At the r2SCAN+U level, K3Ce2EuO6 [C2/m] shows a Drude plasma energy ħΩ_p of 0.26 eV, an rms Fermi velocity ⟨v_F²⟩^(1/2) of 0.17 ×10⁵ m/s, a resistivity–mean free path product (ρλ) of 155 ×10⁻¹⁶ Ω m², a smallest principal plasma frequency of 0.11 eV, a maximum plasma frequency of 0.32 eV and a ρλ along the most favorable axis of 108 ×10⁻¹⁶ Ω m². At the HSE level, SrYAgSeS₂ [Cmcm, no. 63] shows a calculated VBM–CBM gap of 2.45 eV. According to r²SCAN, DyRhGe₂ [Immm, no. 71] has a real relative permittivity (n² − k²) at 633 nm of 5.0 and an imaginary permittivity ε″ at 633 nm of 16. According to r²SCAN, Hf₃Ti₂Ga₃ [P6₃/mcm, no. 193] has an avg. Bader charge (Hf) of 1.08 e, an avg. Bader charge (Ti) of 1.09 e and an avg. Bader charge (Ga) of -1.80 e. At the r²SCAN level, Zr₂Co₁₅Ni₂ [R-3m, no. 166] shows a zirconium 4d density of states at the Fermi energy per eV per zirconium atom of 0.61, a cobalt 3d density of states at the Fermi energy per eV per cobalt atom of 0.71 and a nickel 3d density of states at the Fermi energy per eV per nickel atom of 0.62. At the r2SCAN+rVV10 level, Y4PtTe2Se [P2/m] shows an elastic stiffness C44 of 47.7 GPa, an elastic stiffness C55 of 43.1 GPa, an elastic stiffness C66 of 36.6 GPa, an elastic stiffness C15 of -12.9 GPa, an elastic stiffness C25 of 19.7 GPa and an elastic stiffness C35 of -1.1 GPa. According to r2SCAN+rVV10, C₄H₁₂N₂NiO₆S₂ [P2₁/c, no. 14] has a cell volume per atom of 8.6 Å^3/atom. Experimentally, it has a volume of 9.00 Å³/atom (293 K, diffraction). At the r2SCAN+rVV10 level, WMoTe₂Se₂ [P-6m2, no. 187] shows a ΔE_f of -0.42 eV per atom. According to r²SCAN, ScZr₄P₅ [I4/mmm, no. 139] has a cell volume per atom of 18.5 Å^3/atom. At the r²SCAN level, K₃BiO₄ [P-1, no. 2] shows a shear modulus G of 18.1 GPa, a Young modulus of 46.9 GPa, a Poisson's ratio σ of 0.30, a ρ_calc of 4.28 g/cm3, a bulk modulus of 35.9 GPa and a universal elastic anisotropy index of 1.2. At the r²SCAN level, Y₄SiN₃ [P6₃/mmc, no. 194] shows a shear modulus G of 93.0 GPa, a Young modulus of 227 GPa, a Poisson's ratio σ of 0.22, a ρ_calc of 5.27 g/cm3, a bulk modulus of 135 GPa and a universal elastic anisotropy index of 0.01. According to r2SCAN+rVV10, Tl₂NpS₂Cl₂ [C2/m, no. 12] has a cell volume per atom of 29.5 Å^3/atom.